crystal & space group & case & functional & V/N [A^3/atom] & experiment \\
\hline
Os$_{2}$Ta & I4/mmm, no. 139 & - & PBE & 15.7 & - \\
Cd$_{3}$Cl$_{10}$P$_{12}$Si$_{13}$ & P$\bar{3}$, no. 147 & - & r²SCAN+rVV10 & 22.5 & - \\
HfMn$_{5}$Ni & I4mm, no. 107 & - & r2SCAN & 14.8 & - \\
CaGeO$_{5}$Sn & C2/c, no. 15 & - & r²SCANh & 12.8 & - \\
B$_{4}$HfNb & P6/mmm, no. 191 & - & r2SCAN & 9.5 & - \\
Au$_{3}$CsS$_{2}$ & P6$_{3}$/mmc, no. 194 & - & HSEsol & 33.8 & Au3CsS2 (P-3m1): volume 28.11 Å³/atom (diffraction) \\
AlHo$_{3}$S$_{6}$ & R3, no. 146 & - & r2SCAN & 22.7 & - \\
InGaS3 & Cmc21 & - & r²SCAN+rVV10 & 22.3 & - \\
Li4GeSe4 & P-43m & - & HSEsol & 20.6 & - \\
mercury(II) bromide iodide & Cm, no. 8 & - & r²SCAN+D4 & 37.4 & - \\
FeSe$_{4}$V$_{2}$ & I$\bar{4}$m2, no. 119 & - & r²SCAN+rVV10 & 20.8 & - \\
ClO$_{4}$V$_{4}$ & Pmmn, no. 59 & - & r²SCAN+rVV10 & 11.8 & - \\
PdSeTa$_{3}$ & P4/nmm, no. 129 & - & PBE & 19.1 & - \\
thorium diselenide & Pnma, no. 62 & - & rev-vdW-DF2 & 25.4 & volume 25.41 Å³/atom (diffraction) \\
CuSe2S7 & C2 & no spin & PBE & 35.7 & - \\
tetragonal dimanganese boride & - & - & r2SCAN & 9.3 & volume 9.29 Å³/atom (diffraction) \\